r²SCAN+rVV10 predicts that a (230)-oriented surface of wurtzite-stannite Ag2ZnGeS4 has a surface energy of 0.47 J/m².
r2SCAN predicts that chalcopyrite MgGeAs2 has a calculated least direct gap of 1.22 eV.
r²SCAN+U gives FeTi2O5 (C2/c) a density of 4.45 g/cm³ and an energy above competing phases of 18 meV/atom.
HSE06 predicts that monoclinic SrAlSiN3 (P2_1, monoclinic) has a calculated band gap of 4.64 eV.
r2SCAN gives ThNi3Si2 (Imma) a mean surface energy of the equilibrium shape of 1.47 J/m², a share of the equilibrium shape on its main form of face of 32.2 %, a flatness of the equilibrium shape of 1.02, an elongation of the equilibrium shape of 1.04, a sphericity of the equilibrium shape of 0.94 and a formation energy of a 5 nm particle of -0.471 eV per atom.
PBEsol predicts that rhombohedral TiMoC2 (R-3m, rhombohedral) has a formation energy of -0.52 eV per atom.
r²SCAN+rVV10 predicts that B3 BeSe has a shear modulus of 57 GPa and a Young's modulus of 139 GPa.
r2SCAN predicts that trigonal LiScTe2 (P-3m1, trigonal) has a bulk modulus of 37 GPa.
r²SCAN+rVV10 gives monoclinic Hg3TeS2 (C2, monoclinic) a magnetic moment of 0.00 μB per atom.
r²SCAN0 gives PbBi11F36 (C2) a volume of 12.8 Å³ per atom.
r2SCAN gives tetragonal LaCr4Al8 (I4/mmm, tetragonal) a density of 4.27 g/cm³, an energy above competing phases of 9 meV/atom, a cohesive energy of 3.88 eV/atom and a states at Fermi level of 0.27 per eV per atom.
r2SCAN gives Ru2Pt (I4/mmm) a bulk modulus of 306 GPa.
r2SCAN predicts that tetragonal CaB4 (P4/mbm, tetragonal) (remark: −1.88 eV and −2.02 eV on other faces) has an adsorption energy of Cl by r2SCAN of -2.45 eV.
r²SCAN+U gives monoclinic Ca2Nd2FeNb3O14 (P2/c, monoclinic) a shear modulus of 94 GPa and a Young's modulus of 238 GPa.
the study of a defect (r²SCAN+rVV10, against HSE06's band edges) gives interstitial Li in Cu2InGaTe2Se2 (C2) a defect's formation energy in mid-gap, under the growth that favours it of 1.06 eV and an interstitial's formation energy in mid-gap, from its element of -0.85 eV.
Experimentally, CuCrO2 (R-3m) has a smallest direct gap of 3.24 eV (powder, 295 K, diffuse reflectance). r²SCAN+U gives delafossite CuCrO2 a calculated least direct gap of 2.65 eV.